Computed values

HSE06 gives Cs2YbBrCl3 (Cmmm, orthorhombic) a total energy with respect to the Immm-ordered phase of -29.11 meV atom⁻¹.
r2SCAN+D3(BJ) gives BaCa2Cu2Ga2 (R-3m, rhombohedral) a density of electronic states g(E) within roughly 0.2 eV on either side of the Fermi level of 0.697 states/eV per atom.
LDA predicts that UNi2P2 (P4/nmm) has a heat of formation of -0.80 eV per atom.
PET-MAD-S 1.6 (machine-learned potential) predicts that Y5Sn3N8 (R-3m) has a heat of formation of -1.02 eV per atom.
SevenNet-l3i5 (machine-learned potential) predicts that Ba2SrBr6 (P-62m) has an atomic volume of 33.6 Å³/atom.
PBEsol predicts that BaCaRu2O6 (P3m1, trigonal) has an atomic volume of 13.8 Å³/atom.
PET-OMat-S (machine-learned potential) gives La6GdSe8 (Fm-3m, cubic) an aggregate compressional wave velocity VP of 3.990 km/s, an aggregate shear-wave velocity VS of 2.187 km/s and a ΘD (elastic) of 233.8 K.
HSE06 predicts that CuHg2AlTe4 (Pmn21) has a computed smallest direct gap of 0.966 eV and a median ħω of optical transitions of 4.170 eV.
HSE06 gives Rb2PbTe2 (Ibam, orthorhombic) (+1.5% (001) biaxial strain, out-of-plane dimension fixed) a computed smallest direct gap of 1.994 eV, an orientationally averaged effective hole mass (harmonic average) of 1.508 m_0, a ΔE vs. the undeformed cell of 2.039 meV atom⁻¹ and a half-trace of the in-plane stress tensor (compression negative) of 0.449 GPa.
PBEsol predicts that Pd8Sn2Bi (C2/m) (+1.6% uniaxial strain along [100], other dimensions held) has a density of electronic states g(E) within roughly 0.4 eV on either side of the Fermi level of 0.476 states/eV per atom, a ΔE vs. the undeformed cell of 2.210 meV atom⁻¹ and a uniaxial tensile stress (negative in compression) of 2.673 GPa.
r2SCAN predicts that Au4In3Sn2Sb (P3m1, trigonal) has a density of electronic states g(E) within roughly 0.2 eV on either side of the Fermi level of 0.332 states/eV per atom.
HSE06+D3 gives OCl2 (I4_1/amd, tetragonal) (at p = 0.5 GPa) an electron effective mass m* of 1.23 m_0.
Experimentally, TiN (Fm-3m) has a volume of 9.51 Å³/atom (diffraction). MACE-MPA-0 (machine-learned potential) predicts that TiN (P6_3/mmc, hexagonal) has an atomic volume of 9.9 Å³/atom.
PET-OMat-S (machine-learned potential) gives VPd4Au3 (Fmmm, orthorhombic) an atomic volume of 16.0 Å³/atom.
SCAN predicts that SnSi5 (P-3m1, trigonal) has an atomic volume of 21.9 Å³/atom.
HSE06 predicts that Hf2CoAl3 (P6_3/mmc, hexagonal) has a net spin moment of 0.38 μB per atom.
PBEsol gives AgAu2InSn2 (P-4m2, tetragonal) an atomic volume of 22.8 Å³/atom.
HSE06 gives MgCdZnHgTe4 (Pmm2, orthorhombic) (uniaxially strained by +1% along [010]) a computed smallest direct gap of 1.488 eV.
PBEsol+DMFT gives VTa8 (I4/mmm, tetragonal) a largest screened d-shell local moment in the paramagnetic phase of 0.524 μB, a largest instantaneous d-shell moment m_inst of 1.930 μB and an effective mass enhancement of 1.095.
HSEsol predicts that CaTiSe3 (Pm-3m, cubic) has a computed band gap of 0.00 eV.
MACE-MPA-0 (machine-learned potential) gives TiBi2ScO6 (R3, rhombohedral) (remark: doubtful: it relaxed to a cell whose proportions differ from the given one's by over 8%) a bulk modulus B of 83 GPa.
PBEsol predicts that Fe6InGaB (P-6, hexagonal) (FM state) has a net spin moment of 1.46 μB per atom.
r2SCAN gives SnSi7C3Ge5 (R3m, rhombohedral) a unit-cell parameter a of 3.677 Å, a c-axis length of 72.75 Å, a ρ_calc of 4.178 g cm⁻³ and an average nearest-neighbor distance of 2.138 Å.
r2SCAN gives Ba2AgSbO6 (I4/m, tetragonal) (uniaxially strained by -2.4% along [001]) an electron effective mass m* of 2.03 m_0.
LDA predicts that Pb2AuO2I (R-3m, rhombohedral) has a computed band gap of 1.61 eV.
SCAN+rVV10 gives SrMgGa4 (P6/mmm, hexagonal) a heat of formation of -0.40 eV per atom.
PBEsol predicts that KAsH4 (C2, monoclinic) has a heat of formation of 0.02 eV per atom.
r2SCAN predicts that LuNi4Ga2Al (R-3m) (-1% biaxial strain in the (10-10) plane) has a strain perpendicular to the (10-10) plane of 0.922 %.
PBEsol gives AgCo2AlTe4 (I-42m, tetragonal) (remark: not the ground state; doubtful) a computed band gap of 0.00 eV.
rev-vdW-DF2 predicts that CaPbCl4 (C2/m) (remark: without LO-TO splitting) has a highest-frequency Γ mode without LO–TO splitting of 236 cm-1.
PET-OMAD-S (machine-learned potential) gives TiTa2Nb4 (C2/m, monoclinic) (remark: without LO-TO splitting) a highest-frequency Γ mode without LO–TO splitting of 202 cm-1.
PBEsol predicts that BaZrHf2O7 (C2, monoclinic) (cell parameters taken from BaZrTi2O7) has an electron effective mass m* of 0.49 m_0.